Simulation summary

Calculations on tetragonal perovskite TaRbO₃ (space group P4mm) with r2SCAN+D3(BJ)-ATM (remark: without LO-TO splitting) yield a maximum zone-center phonon frequency (no LO-TO splitting) of 552 cm⁻¹.

Calculations on Cs2HF (space group R-3m) (+2.4% uniaxial strain along [0001], other dimensions held) with PET-OMAD-S+D3(BJ) (machine-learned potential) (remark: without LO-TO splitting) yield a maximum zone-center phonon frequency (no LO-TO splitting) of 618 cm⁻¹.

Calculations on cubic perovskite ZnRbF₃ (space group Pm3̄m) (shear strain of +1.5% between the [110] and [001] directions) with DFT-PBEsol (remark: without LO-TO splitting) yield a maximum zone-center phonon frequency (no LO-TO splitting) of 381 cm⁻¹.

With DFT-PBEsol, we obtain for columbite-type SnO₂ (remark: without LO-TO splitting) a maximum zone-center phonon frequency (no LO-TO splitting) of 713 cm⁻¹. Experiment gives SnO2 (rutile, P42/mnm) a highest zone-centre phonon of 782 cm⁻¹ (single crystal, B2g, Raman active).

With DFT-PBEsol, we obtain for Cu₄ClI₃ (space group Cm) (remark: without LO-TO splitting) a maximum zone-center phonon frequency (no LO-TO splitting) of 207 cm⁻¹.

Calculations on SnCu₂PAs (space group P4mm) with PET-OMat-S (machine-learned potential) (remark: without LO-TO splitting) yield a maximum zone-center phonon frequency (no LO-TO splitting) of 218 cm⁻¹.

Calculations on D022 Al₃Nb with DFT-PBEsol (remark: without LO-TO splitting) yield a maximum zone-center phonon frequency (no LO-TO splitting) of 361 cm⁻¹.

With PET-OMAD-S (machine-learned potential), we obtain for Cd₃SSeTe (space group P3m1) (remark: without LO-TO splitting) a maximum zone-center phonon frequency (no LO-TO splitting) of 262 cm⁻¹.

Calculations on Pb₂SbVO₆ (space group P4/mmm) with PET-OMat-S (machine-learned potential) (remark: without LO-TO splitting) yield a maximum zone-center phonon frequency (no LO-TO splitting) of 649 cm⁻¹.

With DFT-PBE, we obtain for Mg₂BaP₂ (space group P3̄m1) (remark: without LO-TO splitting) a maximum zone-center phonon frequency (no LO-TO splitting) of 300 cm⁻¹.

With PET-OMat-S+D3(BJ) (machine-learned potential), we obtain for trigonal Te (space group P3121) (remark: without LO-TO splitting) a maximum zone-center phonon frequency (no LO-TO splitting) of 135 cm⁻¹. In the lab, it shows a highest zone-centre phonon of 142 cm⁻¹ (crystalline tellurium, Raman scattering).

Calculations on AlMoB₃ (space group Cm) with SevenNet-0 (machine-learned potential) (remark: without LO-TO splitting) yield a maximum zone-center phonon frequency (no LO-TO splitting) of 685 cm⁻¹.

With PET-OMat-S (machine-learned potential), we obtain for Al₆PAs₂Sb₃ (space group P3m1) (+2.25% (0001) biaxial strain, out-of-plane dimension fixed) (remark: without LO-TO splitting) a maximum zone-center phonon frequency (no LO-TO splitting) of 407 cm⁻¹.

Calculations on Os₂ThSi₂ (space group I4/mmm) (+1.5% uniaxial strain parallel to [001]) with DFT-PBEsol (remark: without LO-TO splitting) yield a maximum zone-center phonon frequency (no LO-TO splitting) of 392 cm⁻¹.

Calculations on SnPbLi₂Te₄ (space group I4̄) with PET-OMAD-S (machine-learned potential) (remark: without LO-TO splitting) yield a maximum zone-center phonon frequency (no LO-TO splitting) of 335 cm⁻¹.

Calculations on HfTaSe₄ (space group P6̄m2) with rev-vdW-DF2 (remark: without LO-TO splitting) yield a maximum zone-center phonon frequency (no LO-TO splitting) of 245 cm⁻¹.

Calculations on HgMgTe₂ (space group R3m) with BLYP (remark: without LO-TO splitting) yield a maximum zone-center phonon frequency (no LO-TO splitting) of 220 cm⁻¹.

Calculations on HfZrN2 (space group P4/mmm) (-1% uniaxial strain along [100]) with DFT-PBEsol (remark: without LO-TO splitting) yield a maximum zone-center phonon frequency (no LO-TO splitting) of 534 cm⁻¹.

With PET-MAD-S 1.6 (machine-learned potential), we obtain for anti-CdCl2-type Cs₂O (space group R3̄m) (biaxial ε∥ = -1.5%, (0001) plane) (remark: doubtful: it relaxed to a cell whose proportions differ from the given one's by over 8%; without LO-TO splitting) a maximum zone-center phonon frequency (no LO-TO splitting) of 275 cm⁻¹.

Calculations on a freestanding sheet of PtSnSe₄ (in-plane εxx = εyy = +2%) with PET-MAD-S 1.6 (machine-learned potential) (remark: without LO-TO splitting) yield a maximum zone-center phonon frequency (no LO-TO splitting) of 219 cm⁻¹.

With PBEsol+D3, we obtain for MgCdCl4 (space group P2/m) (remark: without LO-TO splitting) a maximum zone-center phonon frequency (no LO-TO splitting) of 326 cm⁻¹.

Calculations on TaHfC₂ (space group P4/mmm) with DFT (LDA) (remark: without LO-TO splitting) yield a maximum zone-center phonon frequency (no LO-TO splitting) of 659 cm⁻¹.

With DFT-r2SCAN, we obtain for zinc-blende AlN (remark: without LO-TO splitting) a maximum zone-center phonon frequency (no LO-TO splitting) of 663 cm⁻¹. Measurements on AlN (F-43m) find a highest zone-centre phonon of 646 cm⁻¹ (film, infrared spectroscopic ellipsometry).

With PET-OMat-S (machine-learned potential), we obtain for V₃Ti₃C₂N₄ (space group C2/m) (remark: without LO-TO splitting) a maximum zone-center phonon frequency (no LO-TO splitting) of 681 cm⁻¹.

With DFT-PBE, we obtain for NbTaC (space group P3m1) (remark: without LO-TO splitting) a maximum zone-center phonon frequency (no LO-TO splitting) of 630 cm⁻¹.

With PBE+D3(BJ), we obtain for ZnSnO₂ (space group P2₁/m) (remark: without LO-TO splitting) a maximum zone-center phonon frequency (no LO-TO splitting) of 567 cm⁻¹.

With PET-MAD-S 1.6 (machine-learned potential), we obtain for BeGeCTe (space group I2₁2₁2₁) (remark: without LO-TO splitting) a maximum zone-center phonon frequency (no LO-TO splitting) of 608 cm⁻¹.

Calculations on LuBaLiTeO₆ (space group F4̄3m) with DFT-PBE (remark: without LO-TO splitting) yield a maximum zone-center phonon frequency (no LO-TO splitting) of 722 cm⁻¹.

Calculations on Ti2N2ClBr (space group Pmm2) with SevenNet-0+D3(BJ) (machine-learned potential) (remark: without LO-TO splitting) yield a maximum zone-center phonon frequency (no LO-TO splitting) of 535 cm⁻¹.

Calculations on SbAlPAs (space group P3m1) with DFT-PBE (remark: without LO-TO splitting) yield a maximum zone-center phonon frequency (no LO-TO splitting) of 465 cm⁻¹.

Calculations on Ta₃C₂ (space group P6₃/mmc) with PET-MAD-S 1.6 (machine-learned potential) (remark: without LO-TO splitting) yield a maximum zone-center phonon frequency (no LO-TO splitting) of 672 cm⁻¹.

Calculations on Zn₄SeTe₃ (space group Pm) with DFT (LDA) (remark: without LO-TO splitting) yield a maximum zone-center phonon frequency (no LO-TO splitting) of 218 cm⁻¹.